DFT results

tetragonal Cu<sub>2</sub>Lu<sub>2</sub>S<sub>5</sub> [P4<sub>2</sub>/m] by HSEsol → average volume per atom 19 Å³/atom
hexagonal molybdenum diselenide [P-6m2], at a pressure of 4 GPa by r2SCAN+rVV10 → average volume per atom 20 Å³/atom
tetragonal Hf<sub>2</sub>Ca<sub>3</sub>S<sub>7</sub> [I4/mmm] by DFT (r2SCAN) → average volume per atom 24 Å³/atom
GeAsSe [Pnna], +0.75% biaxial strain in the (001) plane by rev-vdW-DF2 → average volume per atom 26 Å³/atom; vs observed: unstrained GeAsSe (Pnna): volume 24.94 Å³/atom (diffraction)
AgC5N6H3 [P21/c] by DFT (r2SCAN) → average volume per atom 11 Å³/atom; vs observed: volume 10.72 Å³/atom (273 K, diffraction)
tetragonal InMg<sub>4</sub>Se<sub>5</sub> [I4/mmm] by PET-OMAD-S (machine-learned potential) → average volume per atom 21 Å³/atom
rhombohedral GaSb<sub>4</sub>P<sub>2</sub>As<sub>3</sub> [R3m] by DFT (r2SCAN) → average volume per atom 33 Å³/atom
L12 Ni<sub>3</sub>Co [Pm-3m] by hybrid DFT (HSE06) → average volume per atom 11 Å³/atom
monoclinic thiourea [P2<sub>1</sub>/c], at a pressure of 4 GPa by PET-MAD-S 1.6+D3(BJ) (machine-learned potential) → average volume per atom 10 Å³/atom; vs observed: CH4N2S (P21/c) at ambient pressure: volume 11.88 Å³/atom (diffraction)
rhombohedral Ga<sub>5</sub>N<sub>3</sub>P<sub>2</sub> [R3m] by SevenNet-l3i5 (machine-learned potential) → average volume per atom 15 Å³/atom
Bi2Sb2STe5 [P2/m], +1% biaxial strain in the (001) plane by HSE06+D3 → average volume per atom 32 Å³/atom
hexagonal Al<sub>3</sub>Au<sub>2</sub>IrHf<sub>3</sub> [P-62m], at a pressure of 12 GPa by PET-OMat-S (machine-learned potential) → average volume per atom 17 Å³/atom